Calculated properties

ThOSe (thorium oxyselenide) [P4/nmm, tetragonal] by r²SCAN+rVV10 -> volume 19.1 Å3/atom; vs measured: volume 18.88 Å³/atom (100 K, diffraction)
Th2Zn3Sb3N2 [Imm2] by r2SCAN -> theoretical bandgap energy 0.00 eV
S in Al39Ga9N48 at −1% strain by our DFT code (r²SCAN, Freysoldt) -> depth of the (+/−) charge transition level -0.262 eV, U parameter of the defect centre 0.629 eV
Cs2Al2O9P2 [P-1, triclinic] by G0W0 from r²SCAN -> G0W0-corrected r2SCAN minimum direct band gap 8.71 eV, E_g,dir − E_g (G0W0 on r2SCAN) 0.14 eV
ScAuS2 [P6_3/mmc, hexagonal] by r²SCAN+rVV10 -> calculated density 5.68 g/cm³, cohesive energy (E_coh) 4.91 eV atom⁻¹
Ga4AsSb3 with +2% applied strain by PBEsol -> energy relative to the phase-separated binaries 22.1 meV atom⁻¹
Ge junction formed by a 0.03 s drive-in at 800 °C from a 60 nm layer with 3.2×10²⁰ cm⁻³ P into a background doping of 1×10¹⁷ cm⁻³ Al by VASP (PBE) -> surface active concentration C_act 12.1 10¹⁹ cm⁻³
Sr-O defect in Ga32In4N36 by VASP (HSE06 on PBE+U geometries) -> energy of the defect level above the VB edge 0.5443 eV, emitted photon energy hν 1.78 eV, radiative capture coefficient for electrons 0.696 10⁻¹³ cm³/s
Tl3PO4 [P63] by r²SCAN+rVV10, with faces that PET-OMat relaxed and DFT didn't -> E_f of a 5 nm particle (ML-relaxed slabs, no DFT relaxation) -1.677 eV atom⁻¹
Pb2Cd(BO3)2 [P-3] by r2SCAN -> m*_DOS,e 3.98 m_0, effective electron mass m_n* in the direction of lowest mass 1.12 m_0, electron effective mass in the heaviest direction 4.39 m_0, energy separation to the next conduction band at the CBM 0.93 eV, valence-band DOS effective mass 8.60 m_0, smallest principal effective mass of holes 2.10 m_0
BiGa3ZrHf [Cmcm, orthorhombic] by r2SCAN -> incompressibility 99 GPa
Hg4SiO4 [I4_1/a, tetragonal], start: r²SCAN by G0W0 from r²SCAN -> G0W0-corrected r2SCAN minimum direct band gap 2.32 eV, E_g,dir − E_g (G0W0 on r2SCAN) 0.00 eV
Sn2Rb2O3 [Pmma, orthorhombic] by r2SCAN -> formation energy -1.57 eV atom⁻¹
MgTe:Li ([Li] = 10^17.62 cm⁻³, growth temperature 1000 °C, anion share 0.95) by HSE (33% exact exchange) defect energies in mass action -> log10 p (cm^-3) 15.29
Pd8RhB [P-31m, trigonal] by r2SCAN -> maximum local magnetic moment 1.38 μB, saturation magnetisation μ_0M_s 0.22 T, absolute value of the spin polarization at E_F 64 %, energy of the lowest non-ferromagnetic order relative to the ferromagnetic state 8 meV per magnetic atom
PaNdN2Se [P2/m, monoclinic], (11-1) facet by r2SCAN (remark: 4f levels left out) -> ionization energy 4.92 eV